Computed values

Pd5In2Ge (Pbam), (100) surface, 8.4 Å film by DFT (PBEsol) -> theoretical energy gap 0.00 eV
Al₂Ga₃N₂Sb₃ (Cm) by DFT-LDA -> volume per atom 19.7 Å^3/atom
MoSi₂, (101) surface slab, roughly 12 angstroms thick by TM -> vacuum work function 5.02 eV
CoRh₄(110) (I4/m), d_slab = 4.2 Å by r2SCAN meta-GGA -> average DOS within approximately ±0.2 eV of the Fermi level 0.978 states/eV per atom, spin polarization ratio near the Fermi energy -37.77 %, maximum local spin moment 2.317 μB
Al₅W (P6₃22) by r2SCAN meta-GGA -> average DOS within approximately ±0.4 eV of the Fermi level 0.163 states/eV per atom
K₂S₄SrTh (P2/m), neutral point defect V_K (site 1 of 2), calculated in a cell of 48 atoms by r2SCAN+rVV10 (remark: doubtful) -> total spin moment m_s of the cell 0.450 μB, maximum local spin moment 0.115 μB
AlMoRu (I4mm) by DFT (PBEsol) -> formation energy per atom -0.37 eV/atom
ordered YSc₂.₅In₀.₅N₄ (R3m), point defect C_N (site 3 of 8), substituted fraction x = 1/24 by r2SCAN meta-GGA -> theoretical ε(lowest unoccupied) − ε(highest occupied) 0.000 eV
monoclinic Ba₂BiO₆Ta, point defect Ru_Ta, substituted fraction x = 1/4 by B3LYP -> theoretical widest band gap in the vicinity of the Fermi level 2.044 eV, theoretical ε(lowest unoccupied) − ε(highest occupied) 2.044 eV, total spin moment m_s of the cell 3 μB, maximum local spin moment 1.851 μB; vs expt.: Ba2BiO6Ta (R-3): band gap = 3.2 eV (film, 40 nm, optical absorption)
Co₂NiPd (P3m1) by r2SCAN meta-GGA (remark: doubtful: the average over energy may be far from the value at the Fermi level itself, and can even change the other way) -> average DOS within approximately ±0.4 eV of the Fermi level 0.932 states/eV per atom
YMnCo4 (F-43m), neutral Y-on-Mn antisite, 24-atom cell, from the pure elements by HSE06 hybrid DFT (remark: doubtful: it includes the strain energy of another functional's geometry) -> defect formation energy 0.24 eV
Br₅ClKMgSb (P1) by PET-OMat-S (machine-learned potential) -> incompressibility 13 GPa